DFT results

We ran HSE12 on the (110) surface plane of Rh5Ni (space group P4/mmm) (7.5 Å thick film) and found that its computed E_g is 0.00 eV.
When the (110) surface plane of Cu5P2 (space group Ibam) (10.2 Å thick film) is calculated with r²SCAN+D3(BJ)-ATM, the computed E_g is 0.00 eV.
When the (010) surface plane of Ba4AuAg2 (space group C2/m) (12.0 Å thick film) is calculated with DFT-HSE06, the computed E_g is 0.00 eV.
When the (001) surface plane of UAsS (space group P4/nmm) (7.9 Å thick film) is calculated with DFT-r2SCAN, the computed E_g is 0.00 eV. In the lab, bulk UAsS (P4/nmm) shows a band gap of 0 eV (a metal, no gap).